HfZr2TiO8 [Pm, #6], -0.75% biaxial strain parallel to (100); PET-OMat-S+D3(BJ) (machine-learned potential); energy relative to the unstrained structure 1.424 meV atom⁻¹; average in-plane stress (tensile positive) -2.712 GPa
MgZnGa4N4F4 [F-43m, #216]; SevenNet-0 (machine-learned potential); compression modulus 105 GPa
AgCu2Br3 [Cmcm, #63]; AM05 (remark: doubtful: it relaxed to a cell whose proportions differ from the given one's by over 8%); conduction-band effective mass 0.40 m₀
Sb4Se3S3 [Pmn21]; DFT (LDA); hole effective mass mh* harmonically averaged over directions 1.141 m₀
SrMn2P2 [P-3m1]; DFT-PBEsol; cell parameter a 3.772 Å; cell length c 7.054 Å; density ρ 4.956 g/cm³; mean NN distance 2.384 Å
CuNi2O3 [P-3m1, #164]; DFT (LDA) (remark: doubtful: it includes the strain energy of another functional's geometry); enthalpy of formation -0.75 eV atom⁻¹
SnGeSi4As8 [Pm, #6]; DFT-PBE; cell parameter a 10.15 Å; b lattice parameter 3.807 Å; cell length c 10.38 Å; density ρ 4.151 g/cm³; mean NN distance 2.434 Å; β angle of the conventional unit cell 115.7 °
V2WCN2 [Amm2, #38], +3% biaxial strain parallel to (001); DFT-PBEsol; maximum distance from V to its first-shell neighbors 2.156 Å; (001) out-of-plane strain -1.440 %
NbWS2Se2 [P-6m2, #187]; PBE+D3(BJ); cell parameter a 3.275 Å; cell length c 12.41 Å; density ρ 7.182 g/cm³; mean NN distance 2.501 Å
wurtzite AlAs [P6_3mc, #186]; DFT-PBE; min. optical phonon freq. at Γ (imag. as negative) 70.73 1/cm
Cu2NiSn [Amm2, #38], +2% biaxial strain parallel to (001); LDA (VWN); average DOS within approximately ±0.2 eV of the Fermi level 0.432 states/eV per atom
Y2Ni2SiTe [R3m, #160]; DFT (LDA); mean atomic volume 18.7 Å^3/atom
LiNbO3-type MnTiO3; DFT-PBE; mean atomic volume 10.9 Å^3/atom; vs measured: MnTiO3 (R-3): volume 10.89 Å³/atom (diffraction)
Li2InV [P6_3/mmc, #194], under 2 GPa pressure; DFT-PBE; net magnetic moment μ 0.70 μB/atom
Si3P4 [P63/m]; DFT-PBE; enthalpy of formation 0.07 eV atom⁻¹
LaScO3 [P3m1]; DFT-PBEsol; enthalpy of formation -3.39 eV atom⁻¹
Nb3WC2 [Cm, #8], uniaxial strain ∥ [001]: -0.5%; PET-OMat-S (machine-learned potential); mean atomic volume 13.8 Å^3/atom
TiNbNO3 [P21]; DFT-PBEsol; min. optical phonon freq. at Γ (imag. as negative) 147.6 1/cm; average ε∞ 9.039; mean long-wavelength refractive index 3.006
NiIrCl6 [C2, #5]; PBE+D3(BJ); mean distance between the iridium site and the 6 closest atoms 2.333 Å
w-AlN, uniaxially strained by +2% along [0001], zero transverse strain; GW (G₀W₀@LDA); computed Eg (direct) 5.577 eV; vs measured: unstrained AlN (2H, P63mc): band gap 6.2 eV (300 K)
Sb2S3 [R-3m, #166]; PBE+D3(BJ) (remark: without LO-TO splitting); highest Γ-point phonon frequency 286 1/cm
CoPd [P-6m2, #187]; DFT-PBE; enthalpy of formation 0.10 eV atom⁻¹
berthierite (FeSb2S4), -2.4% biaxial strain parallel to (001); DFT-r2SCAN; mean atomic volume 19.8 Å^3/atom; vs measured: unstrained FeSb2S4 (Pnma): volume 21.77 Å³/atom (diffraction)
AlCu [P63/mmc]; rVV10; average DOS within approximately ±0.2 eV of the Fermi level 0.395 states/eV per atom; mean magnitude of the group velocity on the Fermi surface 9.778 10⁵ m/s
AgBiO2 [R-3m, #166]; PBE+D3(BJ) (remark: without LO-TO splitting); highest Γ-point phonon frequency 539 1/cm
Li2PbO2 [C2/c, #15]; PBE0; computed electronic band gap 4.06 eV
B2 NiGa [Pm-3m, #221], -3% biaxial strain parallel to (110); DFT-PBEsol; computed electronic band gap 0.00 eV
CdZnO2 [P3m1, #156]; PBE0; computed Eg (direct) 1.968 eV
LaBiAl2O6 [P4/mmm, #123]; PBE0@PBE; computed electronic band gap 5.03 eV
In2AlSb3 [I-4m2, #119]; DFT-r2SCAN; mean atomic volume 33.2 Å^3/atom
W2MoGeSi5 [Cm], -1.5% uniaxial strain along [001]; DFT-PBE; maximum distance from Ge to its first-shell neighbors 2.679 Å; average transverse strain 0.307 %
Mg2Cd2Zn3Te7 [R3m, #160]; SevenNet-0+D3(BJ) (machine-learned potential); mean atomic volume 31.3 Å^3/atom